DFT results

Formula & Symmetry & measured & Functional & Volume [Å³ per atom] \\
\hline
Ti₈Ge & P6̄2m, No. 189 & - & DFT-r2SCAN & 16.9 \\
Rb₄CuAlTe₄ & I222, No. 23 & - & r2SCAN+rVV10 & 37.5 \\
NaTbCl₄ & P1̄, No. 2 & - & vdW-DF-cx & 24.8 \\
ZrTaCoB6 & Pmma & - & DFT-r2SCAN & 8.9 \\
Na₃Cu₈Se₈ & R3̄m, No. 166 & - & r2SCAN+rVV10 & 19.1 \\
CoV₂O₆ & C2, No. 5 & CoV2O6 (P-1): volume = 11.04 Å³/atom (diffraction) & DFT-r2SCAN & 21.8 \\
AgNdS₂ & P2₁/c, No. 14 & - & DFT-PBE & 22.2 \\
LiCrSiO₄ & Imma, No. 74 & - & DFT-r2SCAN & 9.1 \\